Formula	Symmetry	System	experiment	Method	Remark	Formation enthalpy [eV/atom]
Pd₂PBr	P6̄m2, #187	-	-	LDA	doubtful: it includes the strain energy of another functional's geometry	0.1
Sr₂HfPbO₆	P4/mmm, #123	-	-	PBE	doubtful: it includes the strain energy of another functional's geometry	-2.4
HfNbTi₂O₈	C222, #21	-	-	TPSS	doubtful: it includes the strain energy of another functional's geometry	-3.0
ZrSi₃C₂Ge₂	P3m1, #156	-	-	PET-MAD-S 1.6 (machine-learned potential)	-	0.1
NaCoAlF6	P321	-	-	PBE+U	-	-3.2
PbAl₂B₂O₇	R32, #155	-	-	SevenNet-l3i5 (machine-learned potential)	-	-2.5
Ti₄MoAl₃	Cm, #8	-	-	PBEsol	-	-0.3
W2GeSi3	C2/m	-	-	SevenNet-0 (machine-learned potential)	-	-0.3
Bi4Se3Te3	Pm	-	-	r2SCAN	doubtful: it includes the strain energy of another functional's geometry	-0.3
Cd2HgZnSe4	Cm	-	-	PBEsol	-	-0.4
ordered W₀.₅Mo₀.₅O₃	P2₁/m, #11	P21/m order with 0% unlike pairs	-	rev-vdW-DF2	-	-2.1
Mg₆BSi₂	P6̄2m, #189	-	-	SevenNet-l3i5 (machine-learned potential)	-	0.1
Mg₂Zn₂Se₃Te	Pm, #6	-	-	PBEsol	-	-0.9
MnNi2In	Fm-3m	-	formation enthalpy -98 kJ/mol, or -0.254 eV per atom (give or take 0.021, by direct reaction calorimetry)	MACE-MPA-0 (machine-learned potential)	-	-0.1
MoTiN₂	P4/mmm, #123	-	-	rev-vdW-DF2	-	-1.1
NaBH₈O₇	P1̄, #2	-	formation enthalpy -504.8 kcal/mol, or -1.288 eV/atom (298 K)	PBE+D3(BJ)	-	-1.3
Ga₃PAs₂	Cm, #8	-	-	PBEsol	doubtful: it includes the strain energy of another functional's geometry	-0.3
WC-type HfS	-	-	-	r2SCAN	-	-1.7
CoNi₂B₃	Amm2, #38	-	-	LDA	doubtful: it includes the strain energy of another functional's geometry	-0.3
SrMgH₄	Cmc2₁, #36	-	-	PBE	-	-0.4
WMoS₃O	Imma, #74	-	-	PBEsol	-	-0.7
Zr₂CSi	Pmc2₁, #26	-	-	PBEsol	-	-0.5
HfSi₃C₂Ge₂	P3m1, #156	-	-	LDA	-	0.1
Ga₂InN₃	P3̄m1, #164	-	-	MACE-MPA-0 (machine-learned potential)	-	0.1